First-principles data

Experiment gives unstrained Mg3BN3 (P63/mmc) a volume of 12.46 Å³/atom (diffraction). GGA-PBEsol gives magnesium boron nitride in No. 123 (under biaxial strain of -1% in the (001) plane) an average volume per atom of 10.5 A^3/atom.

As measured, CoPS (pyrite-type derivative, tetragonal) has a density of 5.08 g/cm³ (298 K, X-ray density). r²SCAN gives CoPS in Pmn21 a mass per unit volume of 5.019 g/cc, a mean NN distance of 2.190 Å, an a-axis lattice constant of 3.373 Å, a b lattice parameter of 4.440 Å, a cell length c of 5.390 Å and a mean bond length between the P site and its 4 nearest neighbours of 2.213 Å.

HSE gives Cs₂Cd₂SPo₂ in No. 12 a mean interatomic distance between cesium and its 2 nearest neighbouring atoms of 3.440 Å.

CHGNet 0.3.0 (machine-learned potential) gives ZnPd₂Cu in No. 225 (under biaxial strain of -1.6% in the (110) plane) a lowest ω_opt(Γ) (< 0 if imaginary) of 94.49 cm-1.

In the lab, unstrained InSe (P-6m2) shows a band gap of 1.31 eV (4 K, near-band-edge photoluminescence peak). HSE06+D3 gives ε-indium monoselenide (+0.8% axial strain in the [0001] direction) a calculated energy band gap of 1.28 eV.

r²SCAN gives Cd₄Al in No. 71 (same cell size and shape as Mg₄Al) a DOS near E_F (about ±0.2 eV) of 0.337 states/eV per atom.

HSE gives KInF2Cl2 in P4/mmm an absorption edge at α = 10 μm⁻¹ of 6.223 eV, a reflectivity at 589 nm of 4.665 %, an index of refraction at 589 nm of 1.551, an extinction coefficient at 589 nm of 0.000, an index of refraction at 193 nm of 1.770 and an extinction coefficient at 193 nm of 0.177.

HSE predicts that Ba₂AgCuAs₂ in No. 187 has a calculated E_g^dir of 0.702 eV.

PBEsol0+SOC predicts that In3Ga2P3Sb2 in R3m (+3% uniaxial strain along [1-100]) has a strain energy per atom of 7.013 meV/atom and a longitudinal stress in uniaxial tension (+) or compression (−) of 2.464 GPa.

GGA-PBEsol gives SrBi₂ZrO₆ in No. 148 (same cell size and shape as CaBi₂ZrO₆) a static dielectric constant of 37.1.

r²SCAN predicts that CdZn₂Te₃ in No. 9 (under biaxial strain of +0.75% in the (001) plane) has a strain energy per atom of 1.008 meV/atom and a half-trace of the in-plane stress tensor (compression negative) of 0.692 GPa.

PET-OMat-S (machine-learned potential) gives Mg₂Pb₅S₄Se₃ in No. 160 (remark: without LO-TO splitting) a highest-frequency Γ mode without LO–TO splitting of 265 cm-1.

PET-MAD-S 1.6 (machine-learned potential) gives GeSiS₄ in No. 82 a lowest ω_opt(Γ) (< 0 if imaginary) of 111.0 cm-1.

GGA-PBEsol predicts that HgZn2S2Se in Imm2 has an incompressibility of 68 GPa.

Experiment gives CuAlCOCl4 (P-1) a volume of 24.41 Å³/atom (298 K, diffraction). rVV10 predicts that CuAlCOCl₄ in No. 2 has an average volume per atom of 22.9 A^3/atom.

DFT-LDA predicts that Mg₃HgO₄ in No. 12 has an effective mass of electrons of 0.24 m_0.

Experimentally, MgP4 (P21/c) at ambient pressure has a volume of 19.46 Å³/atom (diffraction). PET-MAD-S 1.6 (machine-learned potential) predicts that magnesium tetraphosphide in No. 14 (under an applied pressure of 7.5 GPa) has an average volume per atom of 18.1 A^3/atom.

r²SCAN predicts that Au2Pd3In in P-6m2 has a ρ × λ parallel to the c axis of 15.98 10⁻¹⁶ Ω m².

PET-MAD-S 1.6 (machine-learned potential) gives LaCu₄In₂ in No. 139 (remark: doubtful: the cell is unstable against strain in DFT) an elastic stiffness constant C11 of 179.5 GPa, an elastic stiffness constant C12 of 38.76 GPa, an elastic stiffness constant C13 of 49.69 GPa, an elastic stiffness constant C33 of 146.4 GPa and an elastic stiffness constant C44 of -73.28 GPa.

GGA-PBEsol gives delafossite InCuO2 in R-3m an E_form of -1.18 eV/atom.

Experimentally, unstrained ScS (Fm-3m) has a band gap of 0 eV (a metal, no gap). M06-SX predicts that rock-salt ScS in Fm-3m (-2.25% uniaxial strain along [001], other dimensions held) has a calculated energy band gap of 0.00 eV.

LDA+SOC gives polonium dioxide in No. 225 (remark: without LO-TO splitting) a highest-frequency Γ mode without LO–TO splitting of 456 cm-1.

SCAN predicts that TiNbP₂ in No. 160 has an E_form of -1.09 eV/atom.

r²SCAN predicts that ZnCdSn₂O₆ in No. 146 has a mass per unit volume of 7.158 g/cc, a mean NN distance of 2.057 Å, an a-axis lattice constant of 5.400 Å, a cell length c of 14.09 Å, a mean interatomic distance between zinc and its 3 nearest neighbouring atoms of 2.050 Å and a mean interatomic distance between cadmium and its 3 nearest neighbouring atoms of 2.169 Å.